## Ag2BiPO6 (No. 146)
LDA results
heat of formation: -1.21 eV per atom

## Hf3SnO8 (P-4m2)
MACE-MPA-0 (machine-learned potential) results
heat of formation: -3.17 eV per atom

## Ti2TaVSi4 (Pmmm)
PET-OMat-S (machine-learned potential) results
heat of formation: -0.39 eV per atom

## Ti6AlSiC4 (No. 187)
PBE results
heat of formation: -0.85 eV per atom

## SrAl2B2S7 (No. 155)
MACE-MPA-0 (machine-learned potential) results
heat of formation: -0.88 eV per atom

## MoSn2Se6 (R-3)
PET-OMat-S (machine-learned potential) results
remark: doubtful: it includes the strain energy of another functional's geometry
heat of formation: -0.33 eV per atom

## ZrMo3N4 (No. 12)
LDA results
remark: doubtful: it includes the strain energy of another functional's geometry
heat of formation: -0.96 eV per atom

## HgZn5Se3Te3 (P3m1)
PBEsol results
heat of formation: -0.44 eV per atom

## Y2CoMnO6 (No. 187)
LDA results
remark: doubtful: it includes the strain energy of another functional's geometry
heat of formation: -2.85 eV per atom

## Ge7Sn3 (No. 44)
r2SCAN results
remark: doubtful: it includes the strain energy of another functional's geometry
heat of formation: 0.04 eV per atom

## Co2FeAl (Cmmm), Cmmm order with 67% unlike pairs
LDA results
remark: doubtful: it includes the strain energy of another functional's geometry
heat of formation: -0.33 eV per atom
experiment: Co2FeAl (alloy, Pm-3m): formation enthalpy = -90 kJ/mol, or -0.2332 eV/atom (298 K, high-temperature direct synthesis calorimetry)

## Ga3AlN3As (No. 156)
TPSS results
remark: doubtful: it includes the strain energy of another functional's geometry
heat of formation: -0.39 eV per atom

## PbZrSe3 (No. 160)
optB88-vdW results
heat of formation: -1.01 eV per atom

## alpha-MnAs (No. 194)
MACE-MPA-0 (machine-learned potential) results
heat of formation: -0.28 eV per atom
experiment: formation enthalpy = -57.7 kJ/mol (NiAs type, 298 K)

## In3Li5O4 (No. 12)
MACE-MPA-0 (machine-learned potential) results
heat of formation: -1.27 eV per atom

## Zn7S4Se3 (No. 160)
PBEsol results
heat of formation: -0.74 eV per atom